Computed values

According to SOGGA11, RuTa (space group P4/nmm) (on the lattice of VRu) has a computed band gap of 0.00 eV.
According to TASK, Mg2SeTe5Zn4 (space group P3m1) (on the lattice of Cd2Zn4SeTe5) has a computed band gap of 2.00 eV.
According to AM05, KMg2NaP2 (space group P4mm) has a computed band gap of 1.49 eV.
According to optB88-vdW, Hf3Zr3AuSn (space group R3) has a computed band gap of 0.00 eV.
At the PBEsol level, MgCdSn2P2As2 (space group P1) (+3% uniaxial strain along [100]) shows a computed band gap of 0.34 eV.
According to MGGAC, Ba4SSe2Te (space group Pmmm) has a computed band gap of 2.46 eV.
At the HSE06+D3(BJ) level, AsSc3Se3Te3 (space group R3m) shows a computed band gap of 0.71 eV.
At the HSE06 level, Al2BaO9Sr2Zr (space group P-3m1) shows a computed band gap of 0.00 eV.
At the mBJ level, MoO3-II (space group P21/m) (+0.75% uniaxial strain along [001]) shows a computed band gap of 2.64 eV. In experiments on unstrained MoO3 (orthorhombic, Pnma), the band gap is 3.03 eV (powder, UV-vis diffuse reflectance).
According to HSE06, MgNa2SiTe4 (space group I-42m) has a computed band gap of 1.50 eV.
According to r²SCAN+D3(BJ)-ATM, hexagonal Pd2Ge (space group P-62m) (+1.8% shear strain between [0001] and [11-20]) has a computed band gap of 0.00 eV.
At the optB86b-vdW level, AsBaCaIn2P (space group C2/m) shows a computed band gap of 0.15 eV.